{"compound": "Al2GaP3", "space_group": "P3m1", "system": "at 0.5 GPa", "method": "LDA", "cell volume per atom [Å3/atom]": 20.0}
{"compound": "GaAu2Y2", "space_group": "Cmmm", "method": "HSE06", "cell volume per atom [Å3/atom]": 22.3}
{"compound": "SnInPd", "space_group": "Cmmm", "method": "PBEsol", "cell volume per atom [Å3/atom]": 21.2}
{"compound": "LiNi5", "space_group": "P4/mmm", "method": "PET-OMat-S (machine-learned potential)", "cell volume per atom [Å3/atom]": 11.1}
{"compound": "ilmenite-type MgGeO3", "space_group": "R-3", "system": "-1% axial strain in the [0001] direction", "method": "PBEsol", "cell volume per atom [Å3/atom]": 9.7, "experiment": "unstrained MgGeO3 (R-3): volume 9.67 Å³/atom (diffraction)"}
{"compound": "Ga4Ti2Lu", "space_group": "I4/mmm", "method": "HSE12+SOC", "cell volume per atom [Å3/atom]": 17.2}
{"compound": "HfZn2O4", "space_group": "Imma", "method": "PBEsol", "cell volume per atom [Å3/atom]": 11.7}
{"compound": "AuRb4Br3", "space_group": "Cmmm", "method": "PET-OMat-S (machine-learned potential)", "cell volume per atom [Å3/atom]": 43.9}
{"compound": "Al5Ni", "space_group": "C2/m", "method": "r²SCAN", "cell volume per atom [Å3/atom]": 14.5}
{"compound": "CuHgSTe", "space_group": "R3m", "method": "MACE-MPA-0 (machine-learned potential)", "cell volume per atom [Å3/atom]": 26.1}
{"compound": "PtTeSe4", "space_group": "C2/m", "method": "rVV10", "cell volume per atom [Å3/atom]": 25.7}
{"compound": "SOF2", "space_group": "P1", "method": "LDA", "cell volume per atom [Å3/atom]": 13.8}
{"compound": "PbGe2", "space_group": "P-3m1", "method": "r²SCAN", "cell volume per atom [Å3/atom]": 28.8}
{"compound": "PdNiTcSe6", "space_group": "P312", "method": "rev-vdW-DF2", "remark": "doubtful", "cell volume per atom [Å3/atom]": 19.5}
{"compound": "ZnHgMg2S4", "space_group": "R3m", "method": "r²SCAN", "cell volume per atom [Å3/atom]": 22.7}
{"compound": "HgK2Te", "space_group": "Fm-3m", "method": "PET-OMat-S (machine-learned potential)", "cell volume per atom [Å3/atom]": 37.1}